Calculated properties

With LDA, we obtain for ordered ScTa$_{0.5}$Nb$_{0.5}$O$_4$ (P2) (uniaxially strained by +1.2% along [100]) a calculated band gap of 3.7 eV.

Calculations on strontium chromium oxide (Sr$_6$Cr$_5$O$_{15}$) (C2) with PBE+U yield a heat of formation of -2.7 eV/atom.

Calculations on Sb2Te3 (R-3m) (+0.5% biaxial strain in the (0001) plane) with PET-MAD-S 1.6+D3(BJ) (machine-learned potential) (remark: without LO-TO splitting) yield a highest optical phonon frequency at Γ of 178 1/cm. Experiment gives unstrained Sb2Te3 (rhombohedral, R-3m) a highest zone-centre phonon of 165 cm⁻¹ (Raman spectroscopy).

Calculations on the Fe-Mn compound FeMn (Pm-3m) with r2SCAN yield an electronic density of states near the Fermi level (within about 0.2 eV) of 0.879 states/eV per atom, a mean carrier speed at the Fermi energy of 2.938 10⁵ m/s, a degree of spin polarisation around E$_F$ of 91.32 % and a largest on-site spin moment of 3.298 Bohr magnetons.

With r2SCAN, we obtain for ordered GeS$_{0.25}$Te$_{0.75}$ (Pm) (ε = +2% along [001], all other strain components zero) a calculated minimum direct energy gap of 0.393 eV.

With PBE, we obtain for O$_4$SiZr (I4$_1$/amd) (uniaxially strained by -3% along [110]) (remark: without LO-TO splitting) a highest optical phonon frequency at Γ of 978 1/cm. Measurements on unstrained O4SiZr (zircon, tetragonal, I41/amd) find a highest zone-centre phonon of 1008 cm⁻¹ (Raman spectroscopy).

With r2SCAN, we obtain for MnGa2O4 (Fd-3m) an electron effective mass of 0.28 m_e.

Calculations on MgCdHF3 (Cmcm) (at 3 GPa) with PBEsol yield an average volume per atom of 12 Å³/atom.

Calculations on silver chromium oxide (AgCrO$_2$) (P2/m) with SevenNet-0 (machine-learned potential) (remark: doubtful) yield an average volume per atom of 13 Å³/atom. Experimentally, AgCrO2 (R-3m) has a volume of 11.90 Å³/atom (diffraction).

Calculations on the Fe-Co-Pt compound Fe$_2$Co$_3$Pt (Cmmm) (ε = -3% along [001], all other strain components zero) with EAM (force field) yield an energy relative to the unstrained structure of 8.949 meV/atom and an applied uniaxial stress (σ > 0 for tension) of -8.546 GPa.

Calculations on GaAl6P7 (R3m) with GFN1-xTB (tight binding) yield a compression modulus of 68 GPa.

Calculations on hafnium titanium platinum selenide (HfTiPtSe$_6$) (P3m1) ((0001) in-plane biaxial strain of +1.5%) with PBE+D3(BJ) yield a lattice strain Δd/d$_0$ of the (0001) planes of -1.058 %.

Calculations on Hf2Pd (I4/mmm) with LDA (remark: doubtful: the cell isn't fully relaxed) yield an average volume per atom of 18 Å³/atom. When it is measured, the volume is 19.48 Å³/atom (diffraction).

Calculations on sodium magnesium arsenide (NaMgAs) (P4/nmm) (ε = +1.5% along [001], all other strain components zero) with HSE06@PBE yield a calculated band gap of 1.6 eV.

Calculations on hawleyite (CdS) (uniaxially strained by -2% along [001]) with PET-OMat-S (machine-learned potential) yield an energy relative to the unstrained structure of 0.864 meV/atom and an applied uniaxial stress (σ > 0 for tension) of -0.525 GPa.

With MACE-MPA-0 (machine-learned potential), we obtain for CrTi2TaC4 (Cmmm) (+2% uniaxial strain along [001], other dimensions held) an energy relative to the unstrained structure of 6.289 meV/atom and an applied uniaxial stress (σ > 0 for tension) of 9.964 GPa.

With PBE, we obtain for ordered IrPtGe$_{0.5}$Si$_{1.5}$ (Pm) ((001) in-plane biaxial strain of +2%) an electronic density of states near the Fermi level (within about 0.2 eV) of 0.163 states/eV per atom, an energy relative to the unstrained structure of 11.26 meV/atom and an average in-plane stress (tensile positive) of 5.758 GPa.

With MACE-MPA-0 (machine-learned potential), we obtain for the Ni-Cu-Al compound NiCuAl$_2$ (P4/mmm) ((110) in-plane biaxial strain of -1.5%) an energy relative to the unstrained structure of 4.995 meV/atom and an average in-plane stress (tensile positive) of -4.429 GPa.

With PBEsol, we obtain for Ge3Si5 (Amm2) (remark: without LO-TO splitting) a highest optical phonon frequency at Γ of 478 1/cm.

With PBE+D3(BJ), we obtain for 3R-S$_2$Ta (R3m) (R3m configuration 1 prior to optimization) a mass density of 7.247 g/cm3, a mean nearest-neighbour distance of 2.466 Å, an a of 3.300 Å, a length of lattice vector c of 17.86 Å and a minimum distance from Ta to any other atom of 2.465 Å. When it is measured, a = 3.32, c = 17.94 Å (3-layer polytype, powder X-ray diffraction). When S2Ta (trigonal) is measured, the density is 7.16 g/cm³ (powder, x-ray diffraction).

Calculations on the Co-Pd compound Co$_5$Pd$_3$ (P-6m2) with MACE-MPA-0 (machine-learned potential) (remark: without LO-TO splitting) yield a highest optical phonon frequency at Γ of 237 1/cm.

Calculations on the Be-Mn compound Be$_{12}$Mn (I4/mmm) with PET-OMat-S (machine-learned potential) yield an average volume per atom of 8 Å³/atom.

With HSEsol, we obtain for ordered Hf$_{0.5}$Zr$_{0.5}$SiO$_4$ (Pmmm) a calculated minimum direct energy gap of 3.398 eV.

Calculations on titanium vanadium oxide (TiVO$_4$) (Cm) with PBE yield an average volume per atom of 12 Å³/atom.